Calculated properties

formula & symmetry & system & functional & remark & result & lab value \\
\hline
beta-Sn & No. 141 & +2.4% biaxial strain in the (001) plane & PET-OMAD-S (machine-learned potential) & without LO-TO splitting & highest optical phonon frequency at Γ 112 cm-1 & Sn (β-Sn, I41/amd): highest zone-centre phonon = 126.6 cm⁻¹ (Γ5 mode, zero-pressure value of fit to pressure data, Raman spectroscopy) \\
B2 CoAl & Pm-3m & +1.5% uniaxial strain along [110] & SevenNet-l3i5 (machine-learned potential) & - & elastic strain energy 1.900 meV per atom; uniaxial stress (+ tensile, − compressive) 3.488 GPa & - \\
AlBN₂ & No. 8 & -0.5% biaxial strain in the (001) plane & PBEsol on HSE06 bands+SOC & - & 300 K electron mobility averaged over x, y and z 147.2 cm² V⁻¹ s⁻¹; electron mobility at 300 K averaged over directions in the strained plane 168.8 cm² V⁻¹ s⁻¹; electron mobility μ_e normal to the strain plane at 300 K 104.0 cm² V⁻¹ s⁻¹ & - \\
griceite (LiF) & - & - & PBEsol & without LO-TO splitting & highest optical phonon frequency at Γ 315 cm-1 & highest zone-centre phonon = 305.2 cm⁻¹ \\
rocksalt NaCl & - & at 6 GPa & PBEsol & - & cell volume per atom 18.7 Å^3/atom & NaCl (Fm-3m) at ambient pressure: volume = 22.43 Å³/atom (diffraction) \\
PdSb & No. 194 & on the lattice of NiSb & PBE & - & D(E) averaged from about 0.2 eV below to about 0.2 eV above E_F 0.390 states/eV per atom; Fermi velocity averaged over the Fermi surface 8.036 10⁵ m/s & - \\
dhcp La & - & - & vdW-DF & - & cell volume per atom 39.1 Å^3/atom & volume = 37.42 Å³/atom (diffraction) \\
Cu3Au-type PdCu₃ & - & -0.8% biaxial strain in the (001) plane & PBEsol & - & theoretical density 10.17 g/cm³; ⟨d_NN⟩ 2.563 Å; d_min(Cu–first shell) 2.563 Å; distance from Cu to its farthest first-shell neighbor 2.587 Å; strain along the (001) plane normal 1.092 % & - \\
ordered Si₀.₅Ge₀.₅ & No. 164 & +3.6% uniaxial strain along [0001] & PBEsol & - & elastic Debye temperature θ_D 430.8 K & - \\
ordered In₀.₅Ga₀.₅As & No. 160 & on the lattice of InGaP2 & PBEsol & doubtful: the gap is so narrow that the bands may be inverted & electron band mass 0.03 m0 & - \\
ordered Sc₀.₅In₀.₅N & No. 115 & - & PBE & - & calculated smallest valence-to-conduction band gap at the same k-point 1.846 eV & - \\
AlB2-type VB₂ & - & at 15 GPa & PBEsol & - & basal-plane ρ_e-ph at 300 K 6.793 micro-ohm cm; e-ph resistivity at 300 K (I ∥ c) 5.111 micro-ohm cm; total EPC strength λ 0.284; electronic mean free path ℓ at 300 K 11.94 nm & VB2 (P6/mmm) at ambient pressure: resistivity = 16 μΩ cm, resistivity = 41 μΩ cm (295 K) \\